At the r2SCAN+rVV10 level, the (20-1) surface plane of monoclinic La3AgSb2Te2 (No. 9) (remark: may be polar) shows a surface energy of 0.90 J m⁻².
According to hybrid DFT (HSE06), cubic tellurium(VI) oxide (No. 204) has a magnetization M of 0.00 Bohr magnetons per atom.
At the DFT (r2SCAN) level, trigonal RbLa15Ge6Te12 (No. 162) shows a cell volume per atom of 37.9 Å³/atom.
At the DFT (r2SCAN) level, the (010) surface plane of orthorhombic Be4BPS4 (No. 31) shows a surface energy of 0.71 J m⁻².
At the hybrid DFT (HSE06) level, trigonal Ba6HfSn5O18 (No. 164) shows a calculated band gap Eg of 3.20 eV.
At the DFT (r2SCAN) level, hexagonal CrNiP2 (No. 194) shows a K0 of 130 GPa.
According to DFT (r2SCAN), triclinic Ba12Lu22AgInO48 (No. 1) has a cell volume per atom of 15.0 Å³/atom.
At the DFT (r2SCAN) level, the (001) surface plane of orthorhombic rhodium orthophosphate (No. 62) shows a surface energy of 1.53 J m⁻².
According to DFT (r2SCAN), triclinic Ag2CuAsO4 (No. 1) has a calculated band gap Eg of 0.30 eV.
Measurements on Ba2ZrTiO6 (alloy, Pm-3m) find a band gap of 3.3 eV (diffuse reflectance). According to hybrid DFT (HSE06), cubic Ba2ZrTiO6 (No. 225) has a calculated band gap Eg of 3.90 eV.
According to DFT (r2SCAN), L21 Co2TaAl (no spin) has a calculated density of 10.62 g cm⁻³, a cohesive energy Ec of 5.58 eV/atom and a N(EF) of 1.184 per eV per atom.
According to DFT (r2SCAN), the (20-21) surface plane of hexagonal K3Na3Ge4O (No. 186) has a surface energy of 0.30 J m⁻².
At the DFT (r2SCAN) level, tetragonal ScMn2Co2Ni2SnSb2 (No. 119) (remark: the magnetic order is undecided) shows a maximum local magnetic moment of 3.70 μB, a volume magnetization μ0M of 0.00 T, a Fermi-level spin polarization magnitude of 0.00 % and an energetic preference for ferromagnetism over the lowest-lying alternative ordering of 0.0 meV per magnetic atom.
According to DFT (r2SCAN), the (001) surface plane of tetragonal W2MoZn (No. 129) has a workfunction of 4.29 eV.
At the DFT (r2SCAN) level, orthorhombic Ni2CuZn (No. 51) shows a cell volume per atom of 11.2 Å³/atom.
At the r2SCAN+rVV10 level, La3BiO2S4 (P21/m) shows a calculated band gap Eg of 2.01 eV.